{"formula": "V2W2Mo3", "sg": "C2/m, no. 12", "xc": "r2SCAN meta-GGA", "mean atomic volume [A^3/atom]": 15.1}
{"formula": "wolframite InTaO4", "sg": "P2/c, no. 13", "case": "under uniaxial strain of -3% in the [100] direction", "xc": "DFT (PBEsol)", "mean atomic volume [A^3/atom]": 12.0, "experimental value": "unstrained InTaO4 (P2/c): volume 11.98 Å³/atom (diffraction)"}
{"formula": "W2S3Te", "case": "sheet", "xc": "DFT-LDA", "remark": "doubtful", "E_vac − E_CBM [eV]": 4.40}
{"formula": "Hf2Mn6B", "sg": "Fm-3m, no. 225", "xc": "DFT (PBEsol)", "ΔEf [eV/atom]": -0.07}